SevenNet-0 (machine-learned potential) predicts that Fe2CaSrO4 [#139] has a V/N of 14 Å3/atom. PET-MAD-S 1.6+D3(BJ) (machine-learned potential) predicts that AlGaSb2 [#115] has a V/N of 29 Å3/atom. LDA gives In2AlAs3 [P3m1] a V/N of 26 Å3/atom. PET-OMAD-S (machine-learned potential) gives Al2YSc3N6 [#8] a V/N of 13 Å3/atom. PBEsol predicts that Cu2Ti3TeP6O24 [R3] (+3% biaxial strain in the (0001) plane) has a V/N of 13 Å3/atom. PBE predicts that SnCaS3 [#99] has a V/N of 27 Å3/atom. GFN1-xTB (tight binding) predicts that Ni6GeSi5 [Pmm2] (remark: doubtful: it relaxed to a cell whose proportions differ from the given one's by over 8%) has a V/N of 13 Å3/atom. MACE-MPA-0+D3(BJ) (machine-learned potential) gives InCuCs2I6 [#225] (pressure: 2 GPa) a V/N of 36 Å3/atom. PBEsol gives TiNbCGe [R3m] a V/N of 14 Å3/atom. GFN1-xTB (tight binding) predicts that anti-CdI2-type dititanium oxide (biaxially strained by -1.5% in the (0001) plane) has a V/N of 12 Å3/atom. r2SCAN+rVV10 predicts that Cu3Au-type Au3Pd has a V/N of 17 Å3/atom. PET-OMat-S (machine-learned potential) gives Ge5Sn [#44] a V/N of 26 Å3/atom. PBE predicts that lithium manganese arsenate (LiMnAsO4) [#82] (+0.8% axial strain in the [001] direction) has a V/N of 14 Å3/atom. PBEsol gives Sn2CSi [#115] a V/N of 21 Å3/atom. PBEsol gives YZn [Fm-3m] a V/N of 25 Å3/atom. When YZn (Pm-3m) is measured, the volume is 22.56 Å³/atom (diffraction). PBE predicts that NbTaC2 [#123] has a V/N of 11 Å3/atom. PBE predicts that WTiCN [#160] has a V/N of 10 Å3/atom. PBE predicts that MoWO6 [#99] (+0.8% axial strain in the [100] direction) has a V/N of 15 Å3/atom. PET-OMAD-S (machine-learned potential) predicts that Ge3C [#156] has a V/N of 17 Å3/atom. MACE-MPA-0 (machine-learned potential) predicts that Na2SO [P31m] has a V/N of 18 Å3/atom. PBE predicts that AlGaAsSb [#160] has a V/N of 27 Å3/atom. PBEsol gives PtRuNi2Si4 [Pm] a V/N of 13 Å3/atom. PBEsol gives rubidium (Rb) [#229] a V/N of 86 Å3/atom. As measured, Rb (Im-3m) has a volume of 88.70 Å³/atom (90 K, diffraction). PBE predicts that Ir2GdKS6 [#123] (pressure: 2 GPa) has a V/N of 20 Å3/atom. PBE predicts that cubic BaTiO3 [Pm-3m] (-4.5% biaxial strain in the (001) plane) has a V/N of 12 Å3/atom. As measured, unstrained BaTiO3 (Pm-3m) has a volume of 12.87 Å³/atom (diffraction). SevenNet-0 (machine-learned potential) predicts that Ru9WTa2 [#123] has a V/N of 15 Å3/atom. PET-OMat-S (machine-learned potential) predicts that AlGa4P2Sb3 [#160] has a V/N of 26 Å3/atom. SevenNet-0 (machine-learned potential) predicts that hcp ruthenium metal [#194] (pressure: 6 GPa) has a V/N of 14 Å3/atom. In the lab, Ru (P63/mmc) at ambient pressure shows a volume of 13.57 Å³/atom (diffraction). PBEsol gives indium niobate (InNbO4) [#65] a V/N of 12 Å3/atom. In experiments on InNbO4 (P2/c), the volume is 11.96 Å³/atom (diffraction). PW91 gives CoPtOSe [#160] (+1.5% axial strain in the [1-100] direction) a V/N of 14 Å3/atom. PBEsol predicts that GeSi2O6 [#5] (+1.6% axial strain in the [001] direction) has a V/N of 13 Å3/atom. PBE+D3(BJ) predicts that NbMoSSe3 [P3m1] (+2% uniaxial strain along [1-100]) has a V/N of 20 Å3/atom.